Computed values

Crystal & Space group & System & Functional & Remark & Calculated lowest direct band-gap energy E_dir [eV] & measured \\
\hline
NaTlO2 & R-3m, no. 166 & P = 4.5 GPa & DFT (LDA) & - & 0.825 & - \\
Sc3AlN4 & I4/mmm, no. 139 & biaxial ε∥ = -0.5%, (001) plane & LAK & - & 0.987 & - \\
LiI & Fm-3m & -1% uniaxial strain along [001] & DFT-PBEsol & - & 4.360 & unstrained LiI (rock salt, Fm-3m): band gap = 6.1 eV (mostly low-temperature values) \\
GaBPSb & P3m1, no. 156 & biaxial ε∥ = +1.5%, (0001) plane & DFT-PBE & - & 0.662 & - \\
MgHgS2 & P-4m2, no. 115 & biaxial ε∥ = +1%, (001) plane & DFT-PBE & - & 1.076 & - \\
rock-salt NaCl & Fm-3m & at 2 GPa & DFT-PBE & - & 5.250 & NaCl (Fm-3m) at ambient pressure: band gap = 9.0 eV \\
InGaN2 & R3m, no. 160 & +1.2% strain applied along the [0001] axis & DFT-PBEsol & doubtful: the gap is so narrow that the bands may be crossed or inverted & 0.116 & In0.5Ga0.5N (alloy, wurtzite, P63mc): band gap = 1.75 eV (film, 295 K, optical absorption) \\
B3N2P & I-4m2, no. 119 & - & GFN1-xTB (tight binding) & - & 3.949 & - \\